Calculated properties

Hg2Mn2S3Te (Pm) was studied in HSEsol, where its net magnetization equals 0.00 μ_B/atom.
Within r2SCAN+rVV10, ilmenite NiTiO3 (R-3) (-1.5% uniaxial strain along [0001], other dimensions held) (remark: not the ground state) is found to have a net magnetization of 0.40 μ_B/atom. As measured, unstrained NiTiO3 (R-3) has a saturation moment per atom of 0.446 μB (in a saturating field, 1.5 K, pulsed-field magnetisation).
Within PBEsol+SOC, La2FeZnO6 (R-3) (pressurized to 20 GPa) is found to have a net magnetization of 0.20 μ_B/atom.
TiCuAu (I4mm) was studied in DFT (LDA), where its net magnetization equals 0.00 μ_B/atom.
Within rVV10, 2H-VTe2 (P63/mmc) is found to have a net magnetization of 0.31 μ_B/atom.
Within optB88-vdW, VAu3 (Pm-3m) is found to have a net magnetization of 0.86 μ_B/atom.
TiNi3 (Pm-3m) (on the lattice of TiRh3) was studied in DFT (PBEsol), where its net magnetization equals 0.00 μ_B/atom.
Li2MnSnSe4 (I-4) (under biaxial strain of -1.5% in the (001) plane) was studied in PBEsol+U+SOC, where its net magnetization equals 0.00 μ_B/atom.
NbNiCo4 (F-43m) was studied in LDA (VWN), where its net magnetization equals 0.59 μ_B/atom.
cubic perovskite SrNiO3 was studied in DFT (r2SCAN) (remark: doubtful), where its net magnetization equals 0.21 μ_B/atom.
Within DFT (r2SCAN), Fe2AlGe (P4/mmm) is found to have a net magnetization of 0.08 μ_B/atom.
VSe2 (Pbca) (same cell size and shape as HfSe2) was studied in DFT (r2SCAN), where its net magnetization equals 0.34 μ_B/atom.
Within DFT (PBEsol), In2ScTi5Ag4 (I4/mmm) is found to have a net magnetization of 0.10 μ_B/atom.
Within r2SCAN+rVV10, hexagonal Mn3Ge (P63/mmc) (-2.4% biaxial strain in the (11-20) plane) is found to have a net magnetization of 2.49 μ_B/atom. In experiments on unstrained Mn3Ge (D0_22, I4/mmm), the saturation moment per atom is 0.23 μB (298 K, composition Mn3.4Ge).
CaFeBiHfO6 (R3) was studied in PBEsol+SOC (remark: not the ground state), where its net magnetization equals 0.50 μ_B/atom.
Within DFT (PBEsol), NiPt5Fe2 (I4/mmm) (-3.6% biaxial strain in the (001) plane, other dimensions held) is found to have a net magnetization of 1.06 μ_B/atom.
CrSnO4 (Cmmm) was studied in DFT (r2SCAN), where its net magnetization equals 0.33 μ_B/atom.
Within DFT (r2SCAN), Gd6Ga2CO (Fm-3m) is found to have a net magnetization of 4.37 μ_B/atom.
Within hybrid DFT (HSE06), CoNi3 (C2/m) (remark: doubtful: the cell isn't fully relaxed) is found to have a net magnetization of 1.18 μ_B/atom. In the lab, CoNi3 (Fm-3m) shows a saturation moment per atom of 0.9 μB (extrapolated to 0 K and infinite field, magnetic induction).
Within DFT (PBEsol), CoMo3 (Immm) (-0.5% uniaxial deformation along [001]) is found to have a net magnetization of 0.30 μ_B/atom.
Within rev-vdW-DF2, Ti3Cu4 (I4/mmm) (+1% uniaxial deformation along [001]) is found to have a net magnetization of 0.06 μ_B/atom.
Within optB86b-vdW, CoPt7 (I4/mmm) is found to have a net magnetization of 0.44 μ_B/atom.
Within DFT (PBEsol), WMn2Pt (P4/mmm) (-0.8% uniaxial deformation along [110]) is found to have a net magnetization of 0.46 μ_B/atom.
Er2PdAg (P4/mmm) was studied in DFT (PBEsol), where its net magnetization equals 1.23 μ_B/atom.